First-principles data

Crystal, Symmetry, Case, Method, Remark, Cell volume per atom [Å³/atom], measured
Zr3Ti6CN2, C2/m, -, MS-PBEl, -, 15.5, -
C3 N1 Ta6, "R3, No. 146", -, DFT (r2SCAN), -, 12.7, -
BaAu2SnS2Se2, C2, -, MACE-MPA-0 (machine-learned potential), -, 29.8, -
ceria (CeO2), Fm-3m, -2.4% biaxial strain in the (001) plane, optB86b-vdW+U, -, 13.2, "unstrained CeO2 (Fm-3m): volume 13.18 Å³/atom (298 K, diffraction)"
Cs2AgAuTiS4, C222, at 0.5 GPa, MS-PBEl, -, 28.4, -
Co1 Cu1 Sr2, "R3m, No. 160", -, optB88-vdW, -, 28.2, -
alpha-NbPd₃, -, -, r2SCAN+SOC, -, 15.3, volume 14.90 Å³/atom (diffraction)
Ag2 S3 Sc2 Se1, "C2, No. 5", -, DFT (PBEsol), -, 24.0, -
TeS2, R-3m, -1% biaxial strain in the (0001) plane, PET-OMAD-S+D3(BJ) (machine-learned potential), doubtful: it relaxed to a cell whose proportions differ from the given one's by over 8%, 22.3, -
Ge1 Mo1 Si1, "F222, No. 22", -, DFT (r2SCAN), -, 14.2, -
CdZn2Te3, P31m, -, Stillinger-Weber (force field), -, 30.1, -
Pd2AuAl, P4/mmm, -, DFT (r2SCAN), -, 15.1, -
Ge1 Hf2 N1, "P6₃/mmc, No. 194", -2.4% biaxial strain in the (0001) plane, rev-vdW-DF2, -, 14.9, -
F2 Hg1, "Fm3̄m, No. 225", -, DFT-LDA, -, 13.5, volume 14.17 Å³/atom (diffraction)
S1 Te7 Zr4, "P3m1, No. 156", -, rVV10, -, 30.5, -
Hg1 Li2 Se2, "I4/mmm, No. 139", -, DFT (r2SCAN), -, 23.9, -